Calculated properties

## MgScGaO₄ (R3m), ε_[0001] = +3%, uniaxial
DFT (PBE) results
mean atomic volume: 11.7 Å³ per atom

## K₂MgO₂ (Immm)
SCAN results
mean atomic volume: 17.8 Å³ per atom

## VMoS₂Te₂ (P6̄m2)
PBE+D3(BJ) results
mean atomic volume: 19.6 Å³ per atom

## anti-CdCl2-type Cs2O (R-3m)
DFT (r2SCAN) results
mean atomic volume: 34.4 Å³ per atom
lab value: volume = 33.10 Å³/atom (diffraction)